DFT results

DFT-r2SCAN gives the Hg 4f photoelectron line of zinc-blende mercuric selenide (reference: mercury, in space group 166) a binding energy below the Fermi energy of 99.43 eV, a core-level shift of -0.47 eV, an initial-state component of the XPS chemical shift of -0.75 eV and a final-state contribution to the core-level shift of 0.28 eV.

r²SCAN+rVV10 predicts that BaInGeF (No. 129) has an average Ba vibrational frequency ω$_{av}$ of 92 cm-1, an average In vibrational frequency ω$_{av}$ of 107 cm-1, an average Ge vibrational frequency ω$_{av}$ of 132 cm-1 and an average F vibrational frequency ω$_{av}$ of 218 cm-1.

r²SCAN+U and HSE06 gives Ba3CaMo2O9 (C2) a maximum TSM electromechanical coupling k² of 2.6 %, a maximum e$_{31}$,f of a clamped film of 0.98 C m⁻² and a highest figure of merit for piezoelectric energy harvesting of 3.3 GPa.

DFT-r2SCAN gives CuBO$_{2}$ (No. 122) an average Cu vibrational frequency ω$_{av}$ of 123 cm-1, an average B vibrational frequency ω$_{av}$ of 766 cm-1 and an average O vibrational frequency ω$_{av}$ of 550 cm-1.

DFT-r2SCAN predicts that ScAgGe (P-62m) (remark: without LO-TO splitting) has a highest Γ-point phonon frequency of 237 cm-1.

DFT-r2SCAN gives orthorhombic CuS (Cmcm) a plasma frequency of 3.4 eV, a root-mean-square Fermi velocity of 0.52 ×10⁶ m/s, an ω$_{log}$ of 8.7 meV, a coupling-weighted RMS phonon energy of 18 meV, a λ⟨(ħω)²⟩ of 120 meV² and a phonon energy at which the cumulative electron-phonon coupling λ(ω) reaches half its total of 6.6 meV. In experiments on CuS (P63/mmc), the plasma energy is 4.5 eV (nanostructure, Drude fit).

r²SCAN + SOC gives electrons in Sb3AsTe6 (P21/m) (remark: The undoped crystal's own electrons and holes change the coefficient by 10 μV/K or more up to 10¹⁸ per cm³ at 300 K, up to 10¹⁹ at 600 K and up to 10²⁰ at 900 K, and the second set's often at heavier doping and lower temperature too. Those values hang on the gap, and on giving electrons and holes the same relaxation time. r2SCAN usually makes a gap too narrow. HSE06 gives these bands a gap of 0.28 eV) a S (900 K, doping 1e+18 cm⁻³) of -91 μV/K, a S (900 K, doping 1e+19 cm⁻³) of -100 μV/K, a S (900 K, doping 1e+20 cm⁻³) of -134 μV/K and a S (900 K, doping 1e+21 cm⁻³) of -61 μV/K.

r²SCAN+U and HSE06 gives FeV3(PO4)6 (R3) an elastic tensor component C$_{11}$ of 135 GPa, an elastic tensor component C$_{12}$ of 11.9 GPa, an elastic tensor component C$_{13}$ of 45.0 GPa, an elastic tensor component C$_{33}$ of 89.4 GPa, an elastic tensor component C$_{44}$ of 43.0 GPa and an elastic tensor component C$_{14}$ of -6.0 GPa.

r²SCAN and r²SCAN+rVV10 gives tungstenite (tungsten disulphide) (No. 194) a static dielectric constant of 10.7.

DFT-r2SCAN gives SrC$_{2}$O$_{2}$N$_{2}$ (strontium cyanate) (No. 161) a calculated minimum vertical gap between the valence and conduction bands of 4.49 eV.

DFT-r2SCAN gives ZrSi$_{64}$ (No. 215) a lattice vibrational free energy at 50 K of 60 meV per atom, a lattice vibrational free energy at 100 K of 59 meV per atom, a lattice vibrational free energy at 200 K of 51 meV per atom, a lattice vibrational free energy at 298 K of 35 meV per atom, a lattice vibrational free energy at 600 K of -53 meV per atom and a lattice vibrational free energy at 1000 K of -225 meV per atom.

r²SCAN + SOC predicts that p-type conduction in ordered ZrSe$_{0.5}$S$_{1.5}$ (No. 12) (remark: The undoped crystal's own electrons and holes change the coefficient by 10 μV/K or more up to 10¹⁹ per cm³ at 900 K, and the second set's often at heavier doping and lower temperature too. Those values hang on the gap, and on giving electrons and holes the same relaxation time. r2SCAN usually makes a gap too narrow. HSE06 gives these bands a gap of 1.26 eV) has a largest ratio of power factor to scattering time at 300 K of 13 ×10¹⁰ W/(m K² s), a largest ratio of power factor to scattering time at 600 K of 26 ×10¹⁰ W/(m K² s) and a largest ratio of power factor to scattering time at 900 K of 37 ×10¹⁰ W/(m K² s).

DFT-r2SCAN predicts that Ba$_{2}$PdZrO$_{6}$ (No. 225) has a static dielectric constant of 24.2.

DFT-r2SCAN gives Co$_{2}$Al$_{5}$ (No. 194) an α$_{V}$/3 at 1000 K of 10.9 ppm/°C and an α$_{V}$/3 at 1300 K of 11.0 ppm/°C.

HSE06 + SOC gives holes in MgCdTe2 (P-4m2) a S (300 K, doping 1e+18 cm⁻³) of 502 μV/K, a S (300 K, doping 1e+19 cm⁻³) of 308 μV/K, a S (300 K, doping 1e+20 cm⁻³) of 135 μV/K and a S (300 K, doping 1e+21 cm⁻³) of 39 μV/K.

DFT-r2SCAN gives ZnO2 (Pa-3) a heat capacity per unit mass at 300 K of 0.602 J g⁻¹ K⁻¹.